{"formula": "ordered Mg0.5Zn0.5Sb2(100) slab", "sg": "P4_1, tetragonal", "xc": "r²SCAN", "γ_surf [J m⁻²]": 0.50}
{"formula": "HBr(111) slab", "sg": "Pnma, orthorhombic", "xc": "r2SCAN+D4", "γ_surf [J m⁻²]": 0.08}
{"formula": "TlAgZn2As2Se6(011) slab", "sg": "I222, orthorhombic", "xc": "r²SCAN", "ionization potential [eV]": 5.43}
{"formula": "Cu2FeAlO4", "sg": "P-3m1", "xc": "r2SCAN+U", "integrated molar absorption coefficient of the strongest IR line [km/mol per formula unit]": 1854, "ΣI_IR/V (all modes) [km/mol per Å³]": 63.18, "fraction of the total IR intensity in the strongest line [%]": 34, "maximum zone-center phonon frequency without the nonanalytic correction [cm⁻¹]": 775}
{"formula": "Zr10Co5Ir4CuSn2Bi8", "sg": "P-4, tetragonal", "xc": "r²SCAN", "bulk modulus B0 [GPa]": 131}
{"formula": "HgB2S2", "sg": "P-3m1", "xc": "r²SCAN", "volume per atom [A^3/atom]": 16.8}
{"formula": "CuN3", "sg": "I41/amd", "case": "(112) surface", "xc": "r2SCAN+rVV10", "remark": "perhaps lowered by a distortion", "γ_surf [J m⁻²]": 0.30}
{"formula": "MgAl2SiN4", "sg": "I-42m, tetragonal", "xc": "HSE", "calculated smallest valence-to-conduction band separation at the same k-point [eV]": 4.69, "crystal density [g/cm^3]": 3.22, "signed distance to the hull of all other phases (positive above) [meV/atom]": 44}
{"formula": "SiO2", "sg": "P-42_1m, tetragonal", "xc": "HSE", "calculated smallest valence-to-conduction band separation at the same k-point [eV]": 7.34, "measured": "SiO2 (P42/mnm): optical gap = 8.75 eV (single crystal, 290 K, optical absorption threshold)"}
{"formula": "VO", "sg": "Pmmn, orthorhombic", "xc": "r2SCAN+U", "heat of formation [eV per atom]": -2.12, "measured": "VO (Fm-3m): formation enthalpy = -100 kcal/mol, or -2.17 eV/atom (298 K)"}
{"formula": "BaCa2SbN", "sg": "P6_3/mmc, hexagonal", "xc": "r²SCAN", "heat of formation [eV per atom]": -1.17}
{"formula": "ZrI2", "sg": "P6_3/mmc, hexagonal", "xc": "QSGW with the vertex", "fundamental gap from vertex-corrected quasiparticle self-consistent GW [eV]": 0.73, "minimum vertical gap Eg,dir at the vertex-corrected QSGW level [eV]": 1.45, "measured": "ZrI2 (α (β-MoTe2 type), P21/m): band gap = 0.1 eV (approximate, electrical)"}
{"formula": "VWO4", "sg": "P2/c", "xc": "r2SCAN+U", "volume per atom [A^3/atom]": 11.2}
{"formula": "ordered BaSn1.5Ge1.5", "sg": "P-6m2, hexagonal", "xc": "r²SCAN", "volume per atom [A^3/atom]": 29.8}
{"formula": "monoclinic CoGeO3", "xc": "r2SCAN+U", "maximum local magnetic moment [μB]": 2.62, "magnetic polarization J [T]": 0.00, "energy change from FM to the most stable non-FM ordering [meV per magnetic atom]": -4, "measured": "ordered moment = 4.39 μB (single crystal, for Co, 3 K, single-crystal neutron diffraction)"}
{"formula": "ordered Mg0.75Zn0.25O2", "sg": "R-3, rhombohedral", "xc": "HSE", "calculated smallest valence-to-conduction band separation at the same k-point [eV]": 5.67}
{"formula": "Sr2MgC6O6N6", "sg": "R-3", "xc": "HSE", "calculated band gap [eV]": 5.80}
{"formula": "Be2GeO4", "sg": "Cmc2_1, orthorhombic", "xc": "r²SCAN", "volume per atom [A^3/atom]": 9.1}
{"formula": "TlBaLaSi3O9", "sg": "P-1, triclinic", "xc": "r²SCAN", "modulus of elasticity in shear [GPa]": 23, "tensile modulus [GPa]": 62}
{"formula": "KF", "sg": "P6_3/mmc, hexagonal", "xc": "HSE", "calculated band gap [eV]": 8.20, "measured": "KF (rock-salt, Fm-3m): band gap = 11.0 eV (approximate)"}
{"formula": "ScZrCoNiAs2", "sg": "R3m, rhombohedral", "case": "gap: HSE06, wavelength: 365, period: 100, width: 30, height: 150", "xc": "an index that was given by hand", "remark": "with an index that was given by hand", "wire-grid polarizer extinction ratio at 365 nm [dB]": 56.6, "wire-grid polarizer transmittance at 365 nm [%]": 58, "refractive index n of the film at 365 nm": 3.98, "imaginary part of the film's refractive index at 365 nm": 2.34}
{"formula": "CuAu3H", "sg": "P4/nmm", "xc": "r²SCAN", "net spin moment [μ_B/atom]": 0.00}
{"formula": "GaGeNbO6", "sg": "P-421m", "xc": "HSE", "heat of formation [eV per atom]": -2.10}
{"formula": "Ag2CdSiTe3S", "sg": "Cm, monoclinic", "xc": "AMSET without the carriers' screening of phonons (r2SCAN's bands fitted to HSE06's, with spin-orbit coupling)", "Fröhlich scattering fraction for holes in the impurity-free crystal at 300 K [%]": 90, "p-type power factor anisotropy at 300 K (AMSET, best-axis peak over worst-axis value at the same doping)": 4.9, "doping-optimised p-type AMSET power factor along the most favourable axis at 300 K [μW/(cm K²)]": 15.6, "σ (p = 10¹⁹ cm⁻³, 300 K, AMSET) [S/cm]": 64, "μp from AMSET at 300 K and 10¹⁹ holes/cm³ [cm2/V·s]": 40}